Computed values

PBEsol gives cubic ordered Zr₀.₇₅Ti₀.₂₅N (Pm3̄m) an a-axis lattice constant of 4.487 Å, a crystallographic density D_x of 6.939 g/cc and a mean NN distance of 2.244 Å. PBEsol predicts that Ga3AlN3Sb (P3m1) has a ΔH_f of -0.4 eV atom⁻¹. PBEsol predicts that cubic TiNi₂Au (Fm3̄m) has a ΔH_f of -0.3 eV atom⁻¹. PBEsol gives monoclinic Li₄AgF₅ (C2/m) (biaxial ε_∥ = -0.75%, (001) plane) a longest Li bond length in the first coordination shell of 2.110 Å and an ε_zz (z normal to the (001) plane) of 0.785 %. rev-vdW-DF2 predicts that hexagonal ZrReS₂Te₂ (P6̄m2) (at a pressure of 1 GPa) has an a-axis lattice constant of 3.374 Å, a lattice parameter c of 13.45 Å, a crystallographic density D_x of 7.473 g/cc and a mean NN distance of 2.678 Å. PET-MAD-S 1.6 (machine-learned potential) predicts that a two-dimensional crystal of NbS₂ (fixed NbSe₂ cell) (remark: without LO-TO splitting) has a top zone-centre optical mode of 371 cm^-1. PBE gives tetragonal Sc₂In₃GaN₆ (P4mm) (uniaxially strained by -2.4% along [001]) a volume of 12 Å3/atom. r2SCAN predicts that Ca2TiSiO6 (Fm-3m) (+3% biaxial strain in the (001) plane) has an effective mass of electrons of 1.19 m_0. PBE gives tetragonal Mn₃Fe₃GaGe (P4mm) (biaxial ε_∥ = +2.25%, (001) plane) an a-axis lattice constant of 3.707 Å, a lattice parameter c of 7.132 Å, a crystallographic density D_x of 8.043 g/cc, a mean NN distance of 2.559 Å, a minimum first-shell coordination distance d_min of Mn of 2.563 Å and a longest Mn bond length in the first coordination shell of 2.621 Å. WC predicts that PdAuSn8 (C222) (-3% biaxial strain in the (100) plane) (remark: doubtful) has an electronic density of states near the Fermi level (within about 0.2 eV) of 0.409 states/eV per atom. In experiments on unstrained AlAs (F-43m), the volume is 22.67 Å³/atom (diffraction). CHGNet 0.3.0 (machine-learned potential) predicts that zincblende AlAs (biaxial ε_∥ = +0.8%, (110) plane) has a volume of 24 Å3/atom. MACE-MPA-0 (machine-learned potential) predicts that θ-TaN (P-6m2) (+1.2% biaxial strain in the (0001) plane) has a lowest ω_opt(Γ) (< 0 if imaginary) of 413.3 cm^-1. PBEsol gives tetragonal ordered In₀.₅Al₀.₅Sb (P4̄m2) (uniaxially strained by +2.4% along [001]) a lowest ω_opt(Γ) (< 0 if imaginary) of 48.30 cm^-1. PBE gives Na2TaNbO6 (P4/m) (+3% biaxial strain in the (001) plane, other dimensions held) a mean NN distance of 2.153 Å, a minimum first-shell coordination distance d_min of Na of 2.732 Å and a longest Na bond length in the first coordination shell of 2.944 Å. rigid-ion Morse (force field) predicts that rhombohedral Zn₂ScAl₃O₈ (R3̄m) (biaxial ε_∥ = -0.8%, (0001) plane) has a strain energy E_s of 1.588 meV atom⁻¹ and a mean biaxial stress (tension positive) of -3.214 GPa. GLLB-SC predicts that tetragonal Ga₄Al₂P₃Sb₃ (P4̄m2) (+2.4% uniaxial deformation along [110], cell otherwise fixed) has an effective mass of electrons of 0.07 m_0. PBEsol gives YInSc5N7 (Cm) (-1% biaxial strain in the (001) plane) a strain energy E_s of 3.332 meV atom⁻¹ and a mean biaxial stress (tension positive) of -4.408 GPa. LAK gives monoclinic PtPdTe₂Se₂ (Pm) (uniaxially strained by -1.2% along [010]) an electronic density of states near the Fermi level (within about 0.2 eV) of 0.372 states/eV per atom. rev-vdW-DF2 gives 1T-TaSe2 (P-3m1) (-1% biaxial strain in the (0001) plane) a lowest ω_opt(Γ) (< 0 if imaginary) of 153.2 cm^-1. GLLB-SC gives triclinic VAsO₅ (P1̄) ((001) plane strained biaxially by +3%, remaining dimensions unchanged) a computed E_g (direct) of 2.686 eV. LDA gives trigonal ordered In₀.₁₂₅Ga₀.₈₇₅Te₀.₃₇₅Se₀.₆₂₅ (P3m1) a volume of 26 Å3/atom. PBE+U predicts that triclinic HgMn₆VO₁₂ (P1̄) has a volume of 11 Å3/atom. PET-OMat-S (machine-learned potential) gives trigonal BAlAsN (P3m1) a lowest ω_opt(Γ) (< 0 if imaginary) of 137.9 cm^-1. EAM (force field) predicts that rhombohedral CoNi₃ (R3̄m) (remark: without LO-TO splitting) has a top zone-centre optical mode of 309 cm^-1.